Within r2SCAN, with independent particles, CaCu5-type YNi5 is found to have a film's extinction coefficient k at 365 nm of 2.63 and a film's refractive index n at 365 nm of 1.78.

Within r2SCAN+rVV10, the (101) surface of BiPS4 [Ibca] is found to have an ionization potential of 6.19 eV.

Within r2SCAN meta-GGA, Zr3TiO8 [Fmm2] is found to have a net moment of 0.00 μB per atom.

Within r2SCANh, PZT 25/75 (Pb4ZrTi3O12) [I4mm] is found to have an electronic permittivity of 5.58, a lowest optical vibration at Γ of 50 cm⁻¹ and a highest vibration at Γ, with the longitudinal shift of 858 cm⁻¹.

Within r2SCAN meta-GGA, LuNi2 Laves phase [Fd-3m] is found to have a volume of 14.3 Å³ per atom. Experiment gives LuNi2 (Fd-3m) a volume of 14.81 Å³/atom (diffraction).

alpha-lead dioxide [Pbcn] was studied in r2SCAN meta-GGA, where its energy of formation equals -0.96 eV per atom. As measured, PbO2 (Pbcn) has a formation enthalpy of -265.8 kJ/mol (α, 298 K).

DySnO3Cl [C2/m] was studied in r2SCAN+rVV10, where its shear modulus equals 38 GPa and its Young's modulus equals 100 GPa.

Al2SbAs [I-42d] was studied in r2SCAN+rVV10, where its lattice thermal conductivity along a at 300 K by the Boltzmann equation in r2SCAN equals 42.50 W/(m K), its lattice thermal conductivity along b at 300 K by the Boltzmann equation in r2SCAN equals 42.50 W/(m K), its lattice thermal conductivity along c at 300 K by the Boltzmann equation in r2SCAN equals 39.38 W/(m K), its free path beyond which half of the heat is carried at 300 K by the Boltzmann equation in r2SCAN equals 407.3 nm, its mean lattice thermal conductivity with one isotope of each element at 300 K by the Boltzmann equation in r2SCAN equals 42.31 W/(m K) and its share of the heat-carrying phonons' scattering that is by four-phonon collisions at 300 K by the Boltzmann equation in r2SCAN equals 15.1 %.

InAl2As3 [P3m1] was studied in r2SCANh, where its energy of formation equals -0.55 eV per atom.

Ag2CdSiSe3S [P1] was studied in r2SCAN meta-GGA, where its bulk modulus equals 40 GPa.

ScInO3 [P63cm] was studied in Boltzmann equation in r2SCAN, where its share of the lattice thermal conductivity that is tunnelling between modes at 300 K by the Boltzmann equation in r2SCAN equals 24.62 %, its ratio of the best direction's lattice thermal conductivity to the worst's at 300 K by the Boltzmann equation in r2SCAN equals 1.57, its lattice thermal conductivity in its worst direction at 300 K by the Boltzmann equation in r2SCAN equals 2.30 W/(m K), its mean width of the phonons, as a share of their frequency, at 300 K by the Boltzmann equation in r2SCAN equals 5.07 % and its mean lattice thermal conductivity in r2SCAN at 300 K equals 2.7 W/(m K).

MgRh2Ge2O8 [Imm2] was studied in r2SCAN+U, where its net moment equals 0.00 μB per atom.

Within r2SCAN meta-GGA, the La3Zn3Ge2SbO14(02-21) surface [P3] is found to have a surface energy of 1.01 J/m².

Ho3Cu4Sn4 [Immm] was studied in r2SCAN, with independent particles, where its film's extinction coefficient k at 193 nm equals 2.15 and its film's refractive index n at 193 nm equals 1.32.

Within r2SCAN+rVV10, the beta-tungsten monoboride(150) surface [Cmcm] is found to have a work function of 4.81 eV.

Within r2SCAN+rVV10, AgMgInSe3 [Cm] is found to have a bulk modulus of 52 GPa.

Within r2SCAN meta-GGA, the Be2InSbN4(120) surface [Pmn21] is found to have a surface energy of 1.19 J/m².

Within HSE06 hybrid DFT, CaGa2P2 [P63/mmc] is found to have a calculated band gap of 0.81 eV.

Within Boltzmann equation in r2SCAN, Hf2TiO6 [P42/mnm] is found to have a share of the lattice thermal conductivity that is tunnelling between modes at 300 K by the Boltzmann equation in r2SCAN of 7.52 %, a ratio of the best direction's lattice thermal conductivity to the worst's at 300 K by the Boltzmann equation in r2SCAN of 1.17, a lattice thermal conductivity in its worst direction at 300 K by the Boltzmann equation in r2SCAN of 7.17 W/(m K), a mean width of the phonons, as a share of their frequency, at 300 K by the Boltzmann equation in r2SCAN of 3.16 %, a mean lattice thermal conductivity at 300 K by the Boltzmann equation in r2SCAN of 7.57 W/(m K) and a mean lattice thermal conductivity in r2SCAN at 300 K in grains of 20 nm of 3.74 W/(m K).

Nd3AlO6 [Cmc21] was studied in r2SCAN meta-GGA (remark: without LO-TO splitting), where its top optical phonon equals 729 cm⁻¹.

the MgTiIn2(111) surface [P4/mmm] was studied in DFT (PBEsol), where its surface energy equals 0.96 J/m².

Within r2SCAN meta-GGA, PrPtSn [P-62m] (remark: 4f moments left out) is found to have a net moment of 0.00 μB per atom.

orthorhombic lanthanum indate was studied in Meep, on r2SCAN with the gap of HSE06, where its efficiency of a flat lens's zone at 633 nm equals 30 %.

the baddeleyite-type scandium oxyfluoride(100) surface was studied in r2SCAN meta-GGA, where its surface energy equals 0.86 J/m².

the YGe3(131) surface [Cmcm] was studied in r2SCAN meta-GGA, where its surface energy equals 0.91 J/m².

Ba3Mo2O7 [I4/mmm] was studied in r2SCAN0, where its calculated band gap equals 2.60 eV.

Within Boltzmann equation in the hybrid HSE06, IrSb2 [P21/c] (temperature: 300) is found to have a mean lattice thermal conductivity at 300 K by the Boltzmann equation in HSE06 of 21.92 W/(m K), a lattice thermal conductivity in its worst direction at 300 K by the Boltzmann equation in HSE06 of 19.17 W/(m K), a ratio of the best direction's lattice thermal conductivity to the worst's at 300 K by the Boltzmann equation in HSE06 of 1.24, a mean width of the phonons, as a share of their frequency, at 300 K by the Boltzmann equation in HSE06 of 0.21 % and a share of the lattice thermal conductivity that is tunnelling between modes at 300 K by the Boltzmann equation in HSE06 of 0.33 %.

V3Co [Pm-3n] was studied in r2SCAN, at 300 K with vibrations, where its volume at 300 K with vibrations by r2SCAN equals 12.38 Å³ per atom.

Within r2SCAN meta-GGA, CdGaO(BO3) [Ccc2] is found to have an energy of formation of -2.05 eV per atom.

barium metasilicate (BaSiO3) [P-1] was studied in r2SCAN meta-GGA, where its net moment equals 0.00 μB per atom.

AgReO4 [I41/a] was studied in DD-r2SCANH with spin-orbit coupling, where its excess of the least direct gap over the band gap by DD-r2SCANH equals 0.15 eV.

Within HSE06 hybrid DFT, Pr2Ga2I [P63/mmc] (remark: 4f levels left out) is found to have a calculated band gap of 0.00 eV.